Simulation summary

* Ga6PSb5 (space group Pmmm), on the lattice of In6PSb5: PBEsol (remark: doubtful: the cells may differ in a second way, such as a distortion that only some of them made, so their differences needn't come from the stated change) density of states within about 0.4 eV of the Fermi energy 0.476 states/eV per atom
* TaW7 (space group C2/m), +0.8% [100] uniaxial strain: r²SCAN cell volume per atom 16 Å^3/atom
* ordered In0.5Ga0.5Cl3 (space group C2): HSE06+BSE median photon energy of the optical transitions 8.734 eV
* InB3N4 (space group Amm2): PBEsol calculated direct band gap 0.892 eV
* CSe2 (space group R-3m): GLLB-SC calculated direct band gap 3.909 eV
* ordered Rb2Te0.5S0.5Se2 (space group Cm), (100)-plane biaxial strain: +2.4%, cell clamped out of plane: r²SCAN calculated electronic band gap 1.1 eV
* AgAuS2 (space group C2/m), biaxially strained by +2.25% in the (010) plane: rev-vdW-DF2 reflectivity R(λ = 589 nm) 43.78 %, real refractive index (589 nm) 2.746, 589 nm extinction coefficient 2.346, real refractive index (193 nm) 1.520, 193 nm extinction coefficient 1.839
* Ag2CuAsSe4 (space group Aem2): PET-MAD-S 1.6 (machine-learned potential) shear sound speed (polycrystalline) 1.349 km s⁻¹, ΘD (elastic) 156.8 K
* NbZn2Al (space group P4/mmm): LDA formation enthalpy -0.3 eV/atom
* Sr2SnIrO6 (space group C2/m): HSE06 cell volume per atom 13 Å^3/atom
* BaNiIrSi2 (space group I-4m2): PET-OMat-S (machine-learned potential) formation enthalpy -0.6 eV/atom
* ScSbSe3 (space group Cc): PBEsol volumetric mass density 5.090 g/cm3, nearest-neighbor distance averaged over all atoms 2.716 Å, cell length a 12.68 Å, length of lattice vector b 6.655 Å, unit-cell parameter c 6.924 Å, ∠(a, c) of the conventional cell 115.6 deg
* Cd5HgSSe5 (space group P3m1): PET-MAD-S 1.6 (machine-learned potential) K0 49 GPa
* CaZn2Si2 (space group I4/mmm): r²SCAN formation enthalpy -0.3 eV/atom
* β-USi2 (space group P6/mmm): LDA density of states within about 0.2 eV of the Fermi energy 1.933 states/eV per atom, average Fermi velocity 1.693 10⁵ m/s, spin polarization P close to the Fermi level 38.78 %, max. atomic spin moment ms 0.971 μ_B
* WRu (space group Pmma): vdW-DF3-opt1 cell volume per atom 15 Å^3/atom
* Pd3Au2Al (space group Cmmm), biaxially strained by -1% in the (001) plane: r²SCAN cell volume per atom 15 Å^3/atom
* C12H16Cl4N2O6Pt (space group P-1): PET-MAD-S 1.6+D3(BJ) (machine-learned potential) (remark: without LO-TO splitting) highest-frequency Γ mode without LO–TO splitting 3667 cm-1
* FeMnCo2Pd8 (space group P-31m): r²SCAN formation enthalpy -0.1 eV/atom
* Mo2V2FeCoGa2 (space group P-4m2): PBEsol cell volume per atom 13 Å^3/atom
* Au2Cu (space group Fmmm), I4/mmm atomic arrangement: r²SCAN (remark: doubtful: two programs disagree under PBEsol) cell length a 4.050 Å, length of lattice vector b 4.054 Å
* hexagonal Y2O3 (space group P-3m1): PET-OMat-S (machine-learned potential) arithmetic mean of the Voigt and Reuss shear moduli 40.56 GPa, Young's modulus (Voigt–Reuss–Hill average) 111.0 GPa, elastic stiffness constant C11 242.5 GPa, elastic stiffness constant C12 139.2 GPa, elastic stiffness constant C13 97.99 GPa, elastic stiffness constant C33 163.4 GPa [measured: Y2O3 (Ia-3): shear modulus 69.6 GPa (ceramic, 298 K, extrapolated to zero porosity), Young's modulus 175 GPa (298 K)]
* C22H8S6 (space group P-1), under 0.5 GPa pressure: r2SCAN+D3(BJ) cell volume per atom 12 Å^3/atom [measured: C22H8S6 (P-1) at ambient pressure: volume 12.17 Å³/atom (298 K, diffraction)]
* Sb5AlN3As3 (space group P3m1): r²SCAN volumetric mass density 5.816 g/cm3, nearest-neighbor distance averaged over all atoms 2.455 Å, cell length a 3.226 Å, unit-cell parameter c 28.59 Å, Sb-site bond distance averaged over the first neighbor shell 2.379 Å